{"formula": "Sc₂TaNbAuAg", "sg": "Cm", "case": "1/1 superlattice", "xc": "SevenNet-0 (machine-learned potential)", "arithmetic mean of the Voigt and Reuss shear moduli [GPa]": 30.22, "VRH-averaged elastic modulus E [GPa]": 83.12, "highest Γ-point phonon frequency of the simulation cell [cm⁻¹]": 234.2}
{"formula": "TaNbCN", "sg": "Pmm2", "case": "3/3 superlattice", "xc": "PBE", "formation energy per atom [eV per atom]": -0.7}
{"formula": "CuI", "case": "two-dimensional (2D) nanosheet, bilayer, one layer rotated by 180°, I directly above I", "xc": "HSE03", "computed direct band gap [eV]": 2.876}
{"formula": "In₂Al₂As₃Sb", "sg": "C2", "xc": "PBE", "computed band gap Eg [eV]": 0.7}
{"formula": "InS", "case": "two-dimensional (2D) nanosheet, two monolayers stacked with a 180° twist, sulfur above indium", "xc": "HSE06@PBE", "computed direct band gap [eV]": 2.158}
{"formula": "WMoS₄", "sg": "P6̄m2", "xc": "r2SCAN+rVV10", "formation energy per atom [eV per atom]": -1.0}
{"formula": "MoNi3", "sg": "Pmmn", "xc": "PBE", "mean atomic volume [Å³/atom]": 12, "experiment": "volume 11.90 Å³/atom (diffraction)"}
{"formula": "MoWN₂", "sg": "P3m1", "case": "2/2 superlattice", "xc": "PBE", "electronic DOS in a window of about ±0.4 eV centered on the Fermi energy [states/eV per atom]": 0.385, "highest Γ-point phonon frequency of the simulation cell [cm⁻¹]": 599.6}
{"formula": "Sn₂Ge₂SSeTe₂", "sg": "Pm", "case": "2/2 superlattice", "xc": "LDA", "mean atomic volume [Å³/atom]": 26}
{"formula": "HfSi2C3", "sg": "P63mc", "xc": "PBEsol", "conduction-band effective mass [m₀]": 0.66}
{"formula": "Pt₃PdSi₄", "sg": "Pm", "xc": "PBE", "remark": "doubtful: it includes the strain energy of another functional's geometry", "formation energy per atom [eV per atom]": -0.6}
{"formula": "CoNiGe₄", "sg": "P4/mmm", "xc": "PET-OMat-S (machine-learned potential)", "bulk modulus [GPa]": 125}
{"formula": "TaNbN₂", "sg": "P6̄m2", "xc": "rSCAN", "mean atomic volume [Å³/atom]": 11}
{"formula": "YPtZn", "sg": "I4mm", "xc": "PBEsol", "mean atomic volume [Å³/atom]": 19}
{"formula": "AsSbSe₂Te", "case": "two-dimensional (2D) nanosheet", "xc": "LDA", "remark": "doubtful", "computed direct band gap [eV]": 0.976}
{"formula": "Zr₂CS MAX phase", "sg": "P6₃/mmc", "xc": "r2SCAN", "length of lattice vector a [Å]": 3.428, "lattice parameter c [Å]": 12.20, "calculated density [g/cc]": 6.061, "average nearest-neighbour interatomic distance [Å]": 2.418, "average distance from S to its 6 nearest neighbors [Å]": 2.693, "experiment": "a = 3.4, c = 12.13 Å (MAX phase), density 6.2 g/cm³"}
{"formula": "Li₂Cu₂TiS₄", "sg": "Cm", "case": "2/2 superlattice", "xc": "r2SCAN", "remark": "doubtful", "harmonic average of the effective mass of holes over crystal directions [m₀]": 1.921}
{"formula": "Mn₃InC", "sg": "Pm3̄m", "xc": "PBEsol", "length of lattice vector a [Å]": 3.860, "calculated density [g/cc]": 8.422, "average nearest-neighbour interatomic distance [Å]": 2.090, "average distance from In to its 12 nearest neighbors [Å]": 2.729, "experiment": "a = 3.997 Å (room-temperature powder XRD)"}
{"formula": "HfTiN", "sg": "Pmn2₁", "xc": "PET-MAD-S 1.6 (machine-learned potential)", "arithmetic mean of the Voigt and Reuss shear moduli [GPa]": 113.4, "VRH-averaged elastic modulus E [GPa]": 282.3, "highest Γ-point phonon frequency of the simulation cell [cm⁻¹]": 573.6}
{"formula": "Cs2CdPbBr3Cl3", "sg": "R3m", "case": "1 + 1 superlattice", "xc": "PBEsol", "harmonic average of the effective mass of holes over crystal directions [m₀]": 0.562}
{"formula": "Mg3S2Se", "sg": "P-3m1", "xc": "PBE", "conduction-band effective mass [m₀]": 0.32}
{"formula": "ScSbSeTe₂", "case": "two-dimensional (2D) nanosheet, parallel-stacked bilayer, Te on top of Se", "xc": "LDA", "remark": "doubtful", "workfunction [eV]": 5.8}
{"formula": "TaNbW₂C₂N₂", "sg": "Pmm2", "case": "3/3 superlattice", "xc": "r2SCAN", "mean atomic volume [Å³/atom]": 11}
{"formula": "HfZrNbN₃", "sg": "P3m1", "xc": "RPBE", "remark": "doubtful: it includes the strain energy of another functional's geometry", "formation energy per atom [eV per atom]": -1.3}
{"formula": "SnPtSSeTe2", "sg": "P3m1", "case": "1 + 1 superlattice", "xc": "PBEsol", "electronic DOS in a window of about ±0.4 eV centered on the Fermi energy [states/eV per atom]": 0.400}
{"formula": "ZnCdHg₂S₄", "sg": "Pm", "case": "3/3 superlattice", "xc": "PW91", "formation energy per atom [eV per atom]": -0.5}
{"formula": "CdZn₃SeSTe₂", "sg": "P3m1", "case": "1/1 superlattice", "xc": "optB86b-vdW", "formation energy per atom [eV per atom]": -0.5}
{"formula": "MgZnSn₂Se₄", "sg": "Pm", "case": "2/2 superlattice", "xc": "PBEsol", "computed band gap Eg [eV]": 0.4}
{"formula": "PdRuFe₄", "sg": "Cmme", "case": "2/2 superlattice", "xc": "PBE", "remark": "doubtful", "electronic DOS in a window of about ±0.4 eV centered on the Fermi energy [states/eV per atom]": 0.983}
{"formula": "4H-ZnS", "sg": "P6₃mc", "xc": "AM05", "conduction-band effective mass [m₀]": 0.18, "experiment": "ZnS (phase not stated): electron mass 0.28 m_e (at Γ)"}
{"formula": "GeSb₂Te₄", "case": "two-dimensional (2D) nanosheet, 2L, θ = 0°, Te aligned over a deeper Te atom", "xc": "rev-vdW-DF2", "remark": "doubtful", "workfunction [eV]": 4.4}
{"formula": "ZrTiN₂", "sg": "P3̄m1", "case": "4/4 superlattice", "xc": "PBE", "computed band gap Eg [eV]": 0.0}